DFT results

Q: What does HSE06 give for the point defect Ga(Nb) in AlB2-type NbB2 (x_Ga = 6.25%)?
A: The DOS within ~0.4 eV of E_F is 0.287 states/eV per atom.

Task: estimate the rev-vdW-DF2 result for the point defect S(Te) (site 2 of 2) in Pt3Se4Te2 [R3] (sublattice concentration 1/8).
Answer: DOS within ~0.4 eV of E_F 0.352 states/eV per atom

Task: estimate the PBEsol result for the point defect Pb(Sn) in CaPd2Sn [P6_3/mmc] (sublattice concentration 1/8).
Answer: DOS within ~0.4 eV of E_F 0.511 states/eV per atom

Q: What does TM give for the point defect Ag(Rh)^{0} in Mg4Rh2Ag3 [P-3m1] (supercell of 36 atoms)?
A: The DOS within ~0.4 eV of E_F is 0.321 states/eV per atom.

Task: estimate the HSE06 result for the point defect Mn(Mo) in ordered TaW0.5Mo0.5 [Fm-3m] (sublattice concentration 1/8).
Answer: DOS within ~0.4 eV of E_F 0.616 states/eV per atom

Task: estimate the r2SCAN result for the point defect Ta(Pt)^{0} in Ta4Pt [I4/m] (supercell of 25 atoms).
Answer: DOS within ~0.4 eV of E_F 0.738 states/eV per atom

Task: estimate the PBEsol result for the point defect Ti(V) in CaVB4 [P6/mmm] (sublattice concentration 1/4).
Answer: DOS within ~0.4 eV of E_F 0.328 states/eV per atom

Q: What does PBEsol give for the point defect Zr(Ti) in TiRh7 [Fm-3m] (sublattice concentration 1/4)?
A: The DOS within ~0.4 eV of E_F is 0.985 states/eV per atom.

Q: What does LDA give for Sc3SnS2 [C2/m]?
A: The DOS within ~0.4 eV of E_F is 0.614 states/eV per atom.

Q: What does SG4 give for the point defect Co(Fe) in Zr4FeNi [I422] (sublattice concentration 1/4)?
A: The DOS within ~0.4 eV of E_F is 1.191 states/eV per atom.

Q: What does TM give for Al substituting for Sn (site 2 of 3) in Sn3SbBi3 [P-1] (8.33% Al)?
A: The DOS within ~0.4 eV of E_F is 0.532 states/eV per atom.

Q: What does HSE06 give for Sc10Ge4N3 [I4/mmm]?
A: The DOS within ~0.4 eV of E_F is 0.493 states/eV per atom.

Task: estimate the BLYP result for ScAlInTe4 [Imma].
Answer: DOS within ~0.4 eV of E_F 0.377 states/eV per atom

Task: estimate the vdW-DF-C09 result for Nb6Si5 [C2/c].
Answer: DOS within ~0.4 eV of E_F 0.542 states/eV per atom

Task: estimate the PBEsol result for a neutral Ge vacancy (next to 5 Ge, 1 Nb and 4 Ti) in Ti3NbGe8 [C222] (24-atom cell).
Answer: DOS within ~0.4 eV of E_F 0.478 states/eV per atom

Q: What does HISS give for FeB [Cmcm]?
A: The DOS within ~0.4 eV of E_F is 0.153 states/eV per atom, the spin polarisation in the vicinity of the Fermi level is -23.25 % and the maximum spin magnetic moment on a single atom is 3.119 μB.
Measurements on FeB (Pnma) find an ordered moment of 1.1 μB (for Fe, 4 K, magnetisation).